DFT results

| crystal | space group | case | theory | volume [Å³/atom] | experiment |
|---|---|---|---|---|---|
| monoclinic WP2 | - | +1.5% uniaxial strain along [010] | PET-MAD-S 1.6 (machine-learned potential) | 14.8 | unstrained WP2 (C2/m): volume = 14.60 Å³/atom (diffraction) |
| TiSn3S3Se5 | P3m1, trigonal | - | rev-vdW-DF2 | 24.1 | - |
| HfSSe | P3m1 | -1.5% uniaxial strain along [0001] | MACE-MPA-0+D3(BJ) (machine-learned potential) | 22.4 | - |
| RbAsF6 | R-3, rhombohedral | - | PET-OMat-S+D3(BJ) (machine-learned potential) | 16.4 | - |
| Ta6CN2 | P312 | +1.6% biaxial strain in the (10-10) plane | DFT-PBE | 13.9 | - |
| ScBN2 | P-6m2, hexagonal | - | rev-vdW-DF2 | 10.2 | - |
| HfGe2SiO8 | C2/m, monoclinic | - | DFT (LDA) | 9.5 | - |
| Cs2AgCrCl6 | P-3m1, trigonal | - | PET-OMat-S (machine-learned potential) | 31.3 | - |
| Ga5AlP2As4 | R3, rhombohedral | - | MACE-MPA-0 (machine-learned potential) | 22.7 | - |
| Zr3Al3C5 | P63/mmc, hexagonal | -3.6% biaxial strain in the (11-20) plane | PET-OMat-S (machine-learned potential) | 11.7 | - |
| MgZn2O3 | Cmc21, orthorhombic | -1% biaxial strain in the (010) plane | rigid-ion Morse (force field) | 11.7 | - |
| WMoTe4 | C2/m, monoclinic | +0.75% uniaxial strain along [010] | rev-vdW-DF2 | 25.5 | - |
| In3Al2As2Sb3 | Imm2, orthorhombic | - | DFT (LDA) | 29.3 | - |
| Ba4HfZrTi2O12 | Amm2 | +1% biaxial strain in the (100) plane | DFT-PBE | 14.4 | - |
| fluorite-type BaCl2 | - | - | RPBE | 35.4 | volume = 32.95 Å³/atom (diffraction) |
| Hf3ZrNb2N6 | P3m1, trigonal | +1.2% biaxial strain in the (0001) plane | DFT (r2SCAN) | 11.5 | - |